C10H14O4Pt in P-1, -0.8% biaxial strain in the (001) plane; rVV10 (remark: doubtful); hole eff. mass (directional harmonic avg.): 2.274 m₀
InAl2B2Sb4As in Imm2; LAK; hole eff. mass (directional harmonic avg.): 0.185 m₀
C12H16Cl4N2O6Pt in P-1, at 4 GPa; rVV10 (remark: doubtful); hole eff. mass (directional harmonic avg.): 4.981 m₀
K4LiCuAsBi in Cm; r2SCAN meta-GGA (remark: doubtful); hole eff. mass (directional harmonic avg.): 1.688 m₀
BaSbH in P1, +3% biaxial strain in the (010) plane, other dimensions held; r2SCAN meta-GGA; hole eff. mass (directional harmonic avg.): 0.608 m₀
Lu2InGaC2O2 in P3m1; WC; hole eff. mass (directional harmonic avg.): 0.491 m₀
C14H8N2Se3 in Pca2_1, at 2 GPa; DFT-LDA; hole eff. mass (directional harmonic avg.): 3.308 m₀
GaAl6NP6 in Cm; DFT (PBEsol); hole eff. mass (directional harmonic avg.): 0.438 m₀
β-TaNO, at 5 GPa; r2SCAN meta-GGA; hole eff. mass (directional harmonic avg.): 1.255 m₀
Rb3NbSe3Te in Cmc2_1, Cm order with 40% unlike pairs; DFT-LDA; hole eff. mass (directional harmonic avg.): 1.239 m₀
cesium tantalum selenide Cs3TaSe4 in I-42m; DFT-LDA; hole eff. mass (directional harmonic avg.): 2.073 m₀
Ga4AlN2As3 in Imm2; AK13 (remark: doubtful); hole eff. mass (directional harmonic avg.): 0.230 m₀
ordered Rb0.5Cs0.5ScS2 in P-6m2; TM; hole eff. mass (directional harmonic avg.): 0.623 m₀
ordered Cs0.5Rb1.5PBr5 in Pmm2; DFT (PBEsol); hole eff. mass (directional harmonic avg.): 1.699 m₀
Ni2SiO4 in Fd-3m, -0.5% uniaxial strain along [111]; mBJ; hole eff. mass (directional harmonic avg.): 1.608 m₀; maximum local spin moment: 1.781 μB [experiment: Ni2SiO4 (Pnma): ordered moment = 2.08 μB (for Ni, the larger of two sites' moments, at 2 K, by neutron diffraction, on a powder)]
lead zirconium tin oxide Pb2ZrSnO6 in Pmm2, +2% biaxial strain in the (001) plane, other dimensions held; DFT (PBEsol) (remark: doubtful); hole eff. mass (directional harmonic avg.): 1.747 m₀